Simulation summary

Compound & Space group & Case & Theory & Result & observed \\
\hline
trigonal VMo$_2$TaS$_8$ & P3m1 & - & r2SCAN+D3(BJ) & lattice parameter along the a axis 3.211 angstrom; cell parameter along the c axis 24.44 angstrom & - \\
Be2HgZnTe4 & P3m1 & As substituting for Te (next to 1 Be and 3 Zn), 1 in 16 & r²SCAN & lattice parameter along the a axis 4.170 angstrom; cell parameter along the c axis 14.11 angstrom; average of the 4 shortest interatomic distances from the doping site 2.339 angstrom; relative change in mean atomic volume -2.099 % & - \\
tetragonal MgIn$_2$GeN$_4$ & I$\bar{4}$2m & - & r²SCAN & lattice parameter along the a axis 4.838 angstrom; cell parameter along the c axis 9.294 angstrom & - \\
trigonal ordered Hf$_{0.5}$Zr$_{0.5}$TaTe$_4$ & P$\bar{3}$m1 & - & r2SCAN+D3(BJ) & lattice parameter along the a axis 3.835 angstrom; cell parameter along the c axis 27.16 angstrom & - \\
orthorhombic Ta$_7$Mo & Pmmm & substitutional vanadium impurity at the Ta site (site 4 of 5), 1 of 28 replaced & r²SCAN & lattice parameter along the a axis 3.277 angstrom; b-axis length 4.636 angstrom; cell parameter along the c axis 9.260 angstrom; average of the 14 shortest interatomic distances from the doping site 3.003 angstrom; relative change in mean atomic volume -0.768 % & - \\
AgGaSeTe & I212121 & Cu substituting for Ag, 25% Cu & HSE06 & lattice parameter along the a axis 6.044 angstrom; b-axis length 6.204 angstrom; cell parameter along the c axis 11.59 angstrom; average of the 4 shortest interatomic distances from the doping site 2.581 angstrom; relative change in mean atomic volume -2.816 % & - \\
pyrite-type RuO$_2$ & - & $\mathrm{Ir_{Ru}}$, 1 of 8 replaced & r²SCAN & lattice parameter along the a axis 4.842 angstrom; average of the 6 shortest interatomic distances from the doping site 1.987 angstrom; relative change in mean atomic volume 0.274 % & - \\
trigonal As & P$\bar{3}$m1 & - & r2SCAN+D3(BJ) & lattice parameter along the a axis 3.582 angstrom; cell parameter along the c axis 4.509 angstrom & As (P-3m1): a = 3.61 Å (film, 1 layer, low-energy electron diffraction) \\